AuSe in Fmmm, orthorhombic
functional: r2SCAN+D4
cell volume per atom: 24.0 Å3/atom
measured: AuSe (C2/m): volume 23.11 Å³/atom (diffraction)

Ca3CdS4 in C2/m
functional: r2SCAN+rVV10
cell volume per atom: 22.1 Å3/atom

Ra(OH)₂ in C2, monoclinic
functional: r2SCAN+rVV10
cell volume per atom: 14.4 Å3/atom

LiGdO2 in R-3m
functional: r²SCAN
cell volume per atom: 12.4 Å3/atom

RbSn₂F₅ in P2₁/m, monoclinic
functional: r2SCAN+rVV10
cell volume per atom: 18.5 Å3/atom

Li3FeO4 in Cmmm
functional: r2SCAN+U
cell volume per atom: 8.1 Å3/atom

Tl₂Tc₃Se₆ in C2/c, monoclinic
functional: r²SCAN
cell volume per atom: 24.4 Å3/atom

LiAlS₂ in P3m1, trigonal
functional: r²SCAN
cell volume per atom: 19.8 Å3/atom

Zr₄Pt₄Ga₂SbTe in I-4, tetragonal, spin-unpolarized
functional: r²SCAN
cell volume per atom: 20.9 Å3/atom

Ta₄WC₅ in I4/m, tetragonal
functional: r²SCAN
cell volume per atom: 11.0 Å3/atom

CaPtAl₄Si₂ in R-3m, rhombohedral
functional: r²SCAN
cell volume per atom: 19.6 Å3/atom

FeRu3Si4 in P4/mmm
functional: r²SCAN
cell volume per atom: 11.9 Å3/atom

δ′-Ti₂N in I4₁/amd, tetragonal
functional: r²SCAN
cell volume per atom: 12.6 Å3/atom
measured: volume 12.58 Å³/atom (diffraction)

spinel MgIn2O4 in Fd-3m
functional: r²SCAN
cell volume per atom: 12.8 Å3/atom

Nb₃Se₂S₄ in P-6m2, hexagonal
functional: GGA-PBE
cell volume per atom: 23.0 Å3/atom

PbCu₂GeS₄ in P3₁21, trigonal
functional: r2SCAN+rVV10
cell volume per atom: 20.3 Å3/atom

PbThF8 in P-4
functional: r2SCAN+rVV10
cell volume per atom: 12.5 Å3/atom

L21 Ru₂VGe
functional: r²SCAN
cell volume per atom: 13.4 Å3/atom

Cu3PS4 in Pmn21
functional: r²SCAN
cell volume per atom: 17.1 Å3/atom
measured: volume 17.52 Å³/atom (diffraction)

β-Li₂BeSiO₄
functional: r²SCAN
cell volume per atom: 8.8 Å3/atom
measured: volume 8.88 Å³/atom (diffraction)

NaGaF₄ in C2/m, monoclinic
functional: r²SCAN
cell volume per atom: 14.8 Å3/atom

Ta₄SiSb₂ in I4/mcm, tetragonal
functional: r²SCAN
cell volume per atom: 18.9 Å3/atom

AgCd4 in P-3m1
functional: r2SCAN+rVV10
cell volume per atom: 20.1 Å3/atom

Mn₂B in I4/mcm, tetragonal, spin-unpolarized
functional: GGA-PBE
cell volume per atom: 8.8 Å3/atom
measured: Mn2B (I4/mcm): volume 9.29 Å³/atom (diffraction)